## ZnCdSn2O6 (space group R3)
DFT-PBE results
cell volume per atom: 13 Å³ per atom

## lead selenide (PbSe), ultrathin sheet
HSE06@PBE results
theoretical electronic band gap: 1.6 eV

## 14H-silicon carbide
DFT-PBEsol results
unit cell dimension a: 3.079 Å
c lattice constant: 35.24 Å
density: 3.223 g/cc
mean distance to the closest neighbouring atom: 1.885 Å
minimum distance from C to its nearest neighbors: 1.884 Å
longest C–neighbour distance in the first coordination sphere: 1.893 Å
expt.: a = 3.08, c = 35.277 Å (diffraction); SiC (4H, P63mc): density = 3.21 g/cm³

## RuCo (space group Pm)
DFT-r2SCAN results
D(E) averaged from about 0.2 eV below to about 0.2 eV above EF: 1.191 states/eV per atom
spin polarization near the Fermi level: -24.32 %
highest spin moment of any atom: 1.989 μ_B

## tungsten disulfide (WS2), ultrathin sheet, +0.5% biaxial strain in its plane
DFT-PBEsol results
energy difference ΔE with respect to the unstrained lattice: 0.773 meV per atom
average in-plane stress (tensile positive): 0.890 N/m

## In2Ga2Al3P7 (space group I-4m2)
DFT-PBEsol results
cell volume per atom: 22 Å³ per atom

## WPb2 (space group P6222), at 1 GPa
DFT-r2SCAN results
D(E) averaged from about 0.2 eV below to about 0.2 eV above EF: 0.564 states/eV per atom

## Nb3P (space group I-42m), at 10 GPa
DFT-r2SCAN results
remark: doubtful: the average over energy may be far from the value at the Fermi level itself, and can even change the other way
D(E) averaged from about 0.4 eV below to about 0.4 eV above EF: 0.761 states/eV per atom

## InGaO3 (space group C2/m)
DFT-PBEsol results
me*: 0.18 m_e

## brownmillerite Sr2In2O5 (space group Ima2)
DFT-r2SCAN results
me*: 0.32 m_e

## LaCoP4 (space group Pbam)
DFT-PBE results
unit cell dimension a: 9.289 Å
lattice parameter b: 12.98 Å
c lattice constant: 3.582 Å

## TaWSe4 (space group P-3m1)
vdW-DF results
remark: doubtful: it includes the strain energy of another functional's geometry
ΔHf: -0.5 eV per atom

## HfTa2Nb2C5 (space group Imm2)
DFT-r2SCAN results
remark: doubtful: it includes the strain energy of another functional's geometry
ΔHf: -0.8 eV per atom

## LiAgF2 (space group R-3m), -3% uniaxial strain along [1-100]
RPBE results
theoretical electronic band gap: 1.9 eV

## Hf2MoCN2 (space group P3m1)
PET-MAD-S 1.6 (machine-learned potential) results
bulk modulus: 228 GPa

## Bi8Se3S (space group P3m1), +2.4% uniaxial strain along [0001]
GFN1-xTB (tight binding) results
remark: doubtful: it relaxed to a cell whose proportions differ from the given one's by over 8%
cell volume per atom: 28 Å³ per atom

## ordered Si0.5Ge0.25Sn0.25 (space group P3m1)
WC results
theoretical electronic band gap: 0.0 eV

## 1T-TaS2 (space group P-3m1)
PBE+D3(BJ) results
D(E) averaged from about 0.2 eV below to about 0.2 eV above EF: 0.465 states/eV per atom
mean carrier speed at the Fermi energy: 5.600 10⁵ m/s
intraband plasma frequency ωp (isotropic average): 4.851 eV
ωp (basal plane): 5.667 eV
Drude plasma frequency for light polarized along c: 2.523 eV
(ρλ)_avg over directions: 12.68 10⁻¹⁶ Ω m²
expt.: TaS2 (P63/mmc): plasma energy = 2.98 eV (roughly, in the basal plane, from the integrated optical conductivity, on a single crystal), plasma energy = 2.98 eV (single crystal, in the basal plane, in-plane reflectivity)

## ScAgC2 (space group P4/nmm)
DFT-PBE results
ΔHf: 0.2 eV per atom

## ordered NiGe0.5Si0.5 (space group P21/m), +2.4% biaxial strain in the (001) plane
DFT (LDA) results
D(E) averaged from about 0.2 eV below to about 0.2 eV above EF: 0.266 states/eV per atom

## Fe2Ni (space group I4/mmm), at 4.5 GPa
WC results
net spin moment: 1.8 Bohr magnetons per atom

## Ti3Ni3Al2 (space group Pm)
SevenNet-0 (machine-learned potential) results
cell volume per atom: 14 Å³ per atom

## Al2AsPO8 (space group P222), -0.8% biaxial strain in the (100) plane
PBE+D3(BJ) results
me*: 0.67 m_e

## ordered Mo0.5W0.5Te2, ultrathin sheet, -0.75% biaxial strain in its plane
HSE06@PBE results
theoretical smallest direct gap: 1.771 eV